PBE+D3(BJ) run on CdCl2 (R-3m), at 6 GPa finished: calculated direct band gap = 3.751 eV; vs observed: CdCl2 (R-3m) at ambient pressure: band gap = 6.4 eV (single crystal, near-normal-incidence reflectance)
DFT (r2SCAN) run on ε-TiH2 finished: mean atomic volume = 7.1 Å3/atom; vs observed: volume = 7.25 Å³/atom (diffraction)
PET-OMat-S (machine-learned potential) run on L12 ScAl3, under biaxial strain of +0.8% in the (111) plane finished: strain energy = 1.116 meV/atom, average in-plane normal stress (+ tensile, − compressive) = 1.297 GPa
HSE06@PBE run on cubic BAs, -2.25% uniaxial strain parallel to [110] finished: calculated direct band gap = 3.720 eV; vs observed: unstrained BAs (zinc blende, F-43m): smallest direct gap = 4.12 eV (300 K, spectroscopic ellipsometry)
DFT (r2SCAN) run on LaNi2P2 (#139) finished: E_f = -1.06 eV atom⁻¹
PET-MAD-S 1.6 (machine-learned potential) run on Ca3SbCl3 (#221) (remark: without LO-TO splitting) finished: maximum zone-center phonon frequency (no LO-TO splitting) = 260 cm⁻¹
PET-OMAD-S (machine-learned potential) run on TaVMoP3 (P-6) finished: elastic stiffness coefficient c44 = 190.8 GPa, ν_VRH = 0.245, v_L (polycrystal) = 6.603 km s⁻¹, isotropic aggregate V_S = 3.839 km s⁻¹, Debye characteristic temperature from elastic data = 524.5 K
DFT (PBEsol) run on alpha-Ta2C (P-3m1), at 6 GPa finished: a-axis length = 3.073 Å, cell length c = 4.888 Å, mass per unit volume = 15.53 g/cm3, mean distance to the closest neighbouring atom = 2.166 Å, minimum first-shell distance around Ta = 2.166 Å, longest Ta–X distance (X = first-shell neighbor) = 2.166 Å; vs observed: Ta2C (P-3m1) at ambient pressure: a = 3.103, c = 4.938 Å (experimental value quoted from Bowman), density = 15.1 g/cm³ (298 K)
DFT (PBEsol) run on CaScSiH (#187) finished: lowest q = 0 optical phonon frequency ν_opt (minus sign if imaginary) = 114.9 cm⁻¹
DFT (PBEsol) run on TiNb2B6 (#166) finished: Debye characteristic temperature from elastic data = 990.3 K
DFT (r2SCAN) run on rock-salt NaBr (#225), under biaxial strain of -0.5% in the (110) plane finished: conduction-band effective mass = 0.33 m_e
DFT (PBEsol) run on cubic perovskite CsHgF3 (remark: without LO-TO splitting) finished: maximum zone-center phonon frequency (no LO-TO splitting) = 361 cm⁻¹